Simulation summary

- WNbInN4 (Cm, No. 8): DFT-r2SCAN density ρ 8.52 g cm⁻³, E_coh per atom 5.70 eV per atom
- CuMn3KAs3 (P4/nmm, No. 129): DFT-r2SCAN bulk modulus B 36 GPa
- ZrKRb2SeClF4 (P4mm, No. 99): DFT-HSE06 calculated minimum direct band gap 4.88 eV, calculated E_gap with SO coupling 4.74 eV
- AgVO5N (P21/m, No. 11): r2SCAN+U+rVV10 mean atomic volume 12.5 Å3/atom
- NiCoScF7 (Pna21): r2SCAN+U calculated VBM–CBM gap 4.03 eV
- Ruddlesden–Popper Sr3V2O7 (I4/mmm): DFT-HSE06 largest atomic magnetic moment 0.75 μ_B, Js 0.00 T, energetic preference for ferromagnetism over the lowest-lying alternative ordering -53 meV per magnetic atom
- L21 FeCo2Si, (111) slab: r2SCAN+rVV10 specific surface energy 3.19 J m⁻²
- MnO2 (Pbcn, No. 60): r2SCAN+U largest atomic magnetic moment 2.56 μ_B, Js 0.00 T, energetic preference for ferromagnetism over the lowest-lying alternative ordering -20 meV per magnetic atom [measured: MnO2 (rutile, P42/mnm): ordered moment = 2.34 μB (for Mn, neutron scattering)]
- GaNiF5 (Pnna, No. 52): r2SCAN+U heat of formation -2.61 eV per atom
- RbNdTa2O6 (P4mm): DFT-r2SCAN (remark: 4f moments left out) net magnetic moment μ 0.00 μ_B/atom
- TiPb2O3 (Cm, No. 8): r2SCAN+U+rVV10 calculated VBM–CBM gap 0.00 eV
- NiFe3 (P4/mmm, No. 123): DFT-r2SCAN magnetisation μ_0M computed with the r²SCAN functional 2.35 T, self-consistent r2SCAN anisotropy field -0.4 T, theoretical limit of the maximum energy product (self-consistent r2SCAN) 0 kJ/m³, self-consistent r2SCAN magnetic hardness parameter 0.00
- CoSrSb2S5 (P21/c, No. 14): DFT-r2SCAN calculated minimum direct band gap 1.14 eV
- Fe8CoMg3O16 (I-42d, No. 122): r2SCAN+U bulk modulus B 176 GPa
- Ru2O6S (P42/mbc, No. 135): r2SCAN+rVV10 largest atomic magnetic moment 0.88 μ_B, Js 0.00 T, energetic preference for ferromagnetism over the lowest-lying alternative ordering -103 meV per magnetic atom
- Fe2CoSn (Cmcm), double counting: fixed, bands: pbesol, kelvin: 600: PBEsol+DMFT at 600 K with a fixed double counting magnetic-ion PDOS normalized to the total DOS at the poorer DMFT gap edge (0 when the gap is absent or determined by a wide band) 0.00 %, mean persistent Fe moment (DMFT) 2.07 μ_B
- Hf2MnCaSe6 (P2/m, No. 10): DFT-r2SCAN largest atomic magnetic moment 4.43 μ_B, Js 0.00 T, energetic preference for ferromagnetism over the lowest-lying alternative ordering -11 meV per magnetic atom
- CrCu2O5 (C2/c, No. 15): DFT-HSE06 net magnetic moment μ 0.00 μ_B/atom
- RuCu3Si3 (P1): DFT-r2SCAN mean atomic volume 12.8 Å3/atom
- SiP2O7 (C2/c, No. 15): DFT-HSE06 calculated VBM–CBM gap 8.04 eV
- Ba4ZrIr2O12 (R-3m): DFT-HSE06 calculated VBM–CBM gap 1.99 eV
- Pt16B15N10 (P-4), no spin: DFT-r2SCAN mean atomic volume 10.2 Å3/atom
- ordered Sc0.2Ga0.8N (R3m, No. 160): DFT-r2SCAN net magnetic moment μ 0.00 μ_B/atom
- K3TlAg4F16 (P422): DFT-r2SCAN density ρ 4.71 g cm⁻³, energy relative to the most stable decomposition products 48 meV/atom, E_coh per atom 3.09 eV per atom, total density of states (TDOS) at EF 0.43 per eV per atom
- Sn2F (Cmmm, No. 65), spin-unpolarized: r2SCAN+rVV10 mean atomic volume 26.5 Å3/atom
- ScTlTe2 (R-3m, No. 166): DFT-r2SCAN mean atomic volume 31.9 Å3/atom
- SiAs2S5 (P21/c, No. 14): r2SCAN+rVV10 calculated minimum direct band gap 2.57 eV
- Nb2V5MnSiB4 (P4/mcc): r2SCAN, harmonic minimum optical phonon frequency at q = 0 (r2SCAN, imaginary given as negative) 95 cm⁻¹, ω_max(Γ) (r2SCAN, no LO-TO splitting) 675 cm⁻¹, r2SCAN frequency of the softest cell-doubling mode (imaginary shown as negative) 54 cm⁻¹, softest unstable phonon frequency calculated with the r2SCAN functional (negative, or 0 if there is none) 0 cm⁻¹, r²SCAN maximum phonon frequency ω_max 675 cm⁻¹, first moment of the normalized r2SCAN phonon density of states 371 cm⁻¹
- Cu2NdLiO4 (P42/mmc, No. 131): DFT-r2SCAN density ρ 6.24 g cm⁻³, energy relative to the most stable decomposition products 47 meV/atom
- SiTeSe (C2/m, No. 12): r2SCAN+rVV10 net magnetic moment μ 0.00 μ_B/atom
- Pt2BiO4 (I41/a, No. 88): DFT-HSE06 calculated VBM–CBM gap 0.00 eV
- BiCo3 (Cmcm, No. 63): r2SCAN+rVV10 largest atomic magnetic moment 1.99 μ_B, Js 0.00 T, Fermi-level spin polarization magnitude 0.00 %, energetic preference for ferromagnetism over the lowest-lying alternative ordering -11 meV per magnetic atom